Computed values

Cs4SnPBr3 (No. 187) by HSE06 -> theoretical electronic band gap 0.00 eV
cubic titania (No. 225) by HSE06 -> theoretical electronic band gap 2.63 eV; vs observed: TiO2 (phase not stated): band gap 3.0 eV (bulk)
Zr2AlC MAX phase, biaxially strained by -3% in the (0001) plane, cell otherwise fixed by r2SCAN -> theoretical electronic band gap 0.00 eV
RbSnBr2I (No. 123) by GW (G0W0 from PBE) -> theoretical electronic band gap 0.88 eV
Li4ScNbN4 (No. 10) by PBE -> theoretical electronic band gap 0.96 eV
rubidium cadmium tribromide (RbCdBr3) (No. 194) by PBE0 -> theoretical electronic band gap 4.49 eV
Al3PAsSb (No. 156) by r2SCAN -> theoretical electronic band gap 0.88 eV
cadmium(II) sulfide (CdS) (No. 119), using the MnS cell parameters by HSE06 -> theoretical electronic band gap 2.50 eV; vs observed: unstrained CdS (P63mc): band gap 2.4 eV (295 K)
MgLaLuO4 (No. 107) by TASK -> theoretical electronic band gap 4.30 eV
cubic vacancy-ordered double perovskite rubidium hexaiodotellurate(IV) by MS2 -> theoretical electronic band gap 1.44 eV; vs observed: Rb2TeI6 (P4/mnc): optical gap 1.46 eV (300 K, diffuse reflectance)
ordered Na0.5Li0.5CuSe (No. 71), (001)-plane biaxial strain: +2% by PBE0 -> theoretical electronic band gap 2.67 eV
tetragonal hafnium dioxide, +2% axial strain along [001] at fixed cross-section by GW (G0W0 from PBE) -> theoretical electronic band gap 6.18 eV; vs observed: unstrained HfO2 (amorphous): band gap 5.7 eV (electron energy loss spectroscopy)